Calculated properties

Calculations on Al4CoIrNi2 (space group No. 69) with PET-OMat-S (machine-learned potential) yield a mean atomic volume of 12.5 A^3/atom. With EAM (force field), we obtain for Co3Mo4Ni3 (space group No. 156) a mean atomic volume of 13.6 A^3/atom. Calculations on wolframite-type MoNiO4 (space group No. 13) (uniaxial [010] strain of +0.8%) with PBEsol yield a mean atomic volume of 10.3 A^3/atom. With r²SCAN, we obtain for AgGd2Zn (space group No. 123) (under biaxial strain of +2% in the (001) plane) a mean atomic volume of 24.0 A^3/atom. Calculations on Ag4Bi (space group No. 12) with PBEsol yield a mean atomic volume of 19.1 A^3/atom. Calculations on MoS4Se2Ti2 (space group No. 164) with r²SCAN+rVV10 yield a mean atomic volume of 19.6 A^3/atom. Calculations on Hf5Mn3 (space group No. 123) with r²SCAN yield a mean atomic volume of 17.2 A^3/atom. With PET-MAD-S 1.6+D3(BJ) (machine-learned potential), we obtain for AlNaO2 (space group No. 194) a mean atomic volume of 11.0 A^3/atom. With SevenNet-l3i5 (machine-learned potential), we obtain for TaNbBiO7F (space group Amm2) a mean atomic volume of 13.2 A^3/atom. With HSE06, we obtain for β-MnO2 a mean atomic volume of 9.1 A^3/atom. In the lab, it shows a volume of 9.30 Å³/atom (diffraction). Calculations on Ag2BaS2SeSnTe (space group No. 1) with r²SCAN yield a mean atomic volume of 28.5 A^3/atom. Calculations on pseudowollastonite-type O3SiSr (uniaxial [010] strain of +2.4%) with PET-OMat-S (machine-learned potential) yield a mean atomic volume of 15.6 A^3/atom. Measurements on unstrained O3SiSr (C2/c) find a volume of 14.92 Å³/atom (293 K, diffraction). Calculations on Cd4O8SiSn (space group No. 10) (4.5 GPa) with r²SCAN yield a mean atomic volume of 11.6 A^3/atom. Calculations on CaAuGa3 (space group I4mm) with PET-OMat-S (machine-learned potential) yield a mean atomic volume of 20.6 A^3/atom. With BEEF-vdW, we obtain for Mn2Ni3Zn (space group No. 164) a mean atomic volume of 12.5 A^3/atom. With r²SCAN, we obtain for CrS4V4 (space group No. 87) a mean atomic volume of 13.8 A^3/atom.